Simulation summary

At the MS1 level, Ta5Au in C2/m shows a volume of 17.5 Å³/atom.

According to HISS, Al3RuZr2 in No. 166 has a volume of 16.9 Å³/atom.

According to PET-OMat-S (machine-learned potential), LuSi2NbO8 in I-4m2 has a volume of 11.1 Å³/atom.

At the PBEsol level, ordered MgS0.25Te0.75 in No. 8 (remark: doubtful: two programs disagree under PBEsol) shows a volume of 30.3 Å³/atom.

According to HSE06, AuPdSrSi2 in No. 119 (uniaxial strain ∥ [110]: +1.2%) has a volume of 19.2 Å³/atom.

According to optPBE-vdW, ordered Hf1.5Zr0.5S in No. 164 has a volume of 19.8 Å³/atom.

According to PBEsol, GaMg2PN4 in No. 31 (ε_biax = +1.6% in the (001) plane) has a volume of 11.3 Å³/atom.

At the PET-OMat-S (machine-learned potential) level, GaRu2V in No. 225 shows a volume of 13.6 Å³/atom.

At the HSE06 level, Rb2TeF4Br2 in I4/mmm shows a volume of 28.7 Å³/atom.

According to PBEsol, Bi2O3 in No. 167 has a volume of 15.9 Å³/atom. As measured, Bi2O3 (P-421c) has a volume of 16.91 Å³/atom (diffraction).

At the PET-OMat-S (machine-learned potential) level, SnPd in No. 194 shows a volume of 20.7 Å³/atom. As measured, SnPd (Pnma) has a volume of 18.74 Å³/atom (diffraction).

At the PBEsol level, Mn3N in P-6m2 shows a volume of 8.9 Å³/atom.

At the CAM-B3LYP level, Hg2ZnSeTe2 in Imm2 (-2.4% uniaxial strain along [100]) shows a volume of 30.8 Å³/atom.

According to optPBE-vdW, NiCu4 in I4/m (+2.4% biaxial strain in the (001) plane) has a volume of 12.0 Å³/atom.

According to PBEsol, ZrAu3NaSe4 in No. 215 has a volume of 26.1 Å³/atom.

According to PET-OMat-S (machine-learned potential), Nb2CSb in No. 166 has a volume of 16.3 Å³/atom.

According to r2SCAN, BiZnCaBaAs in No. 36 has a volume of 30.1 Å³/atom.

At the r2SCAN level, Al4V2Sc in No. 139 shows a volume of 15.9 Å³/atom.

At the PBEsol level, K2SeO3 in No. 164 shows a volume of 19.1 Å³/atom.

According to r2SCAN, Li2O in No. 62 has a volume of 7.6 Å³/atom. As measured, Li2O (Fm-3m) has a volume of 8.19 Å³/atom (diffraction).

According to HSE06, AgGaTe2 in R-3m has a volume of 24.7 Å³/atom. In the lab, AgGaTe2 (I-42d) shows a volume of 29.51 Å³/atom (diffraction).

According to HSE06, ZrTiRh in P4/nmm has a volume of 17.1 Å³/atom.

According to LDA, Ca5As5P3 in No. 8 has a volume of 22.9 Å³/atom.

According to r2SCAN+D3(BJ)-ATM, W6Ti in No. 166 has a volume of 15.7 Å³/atom.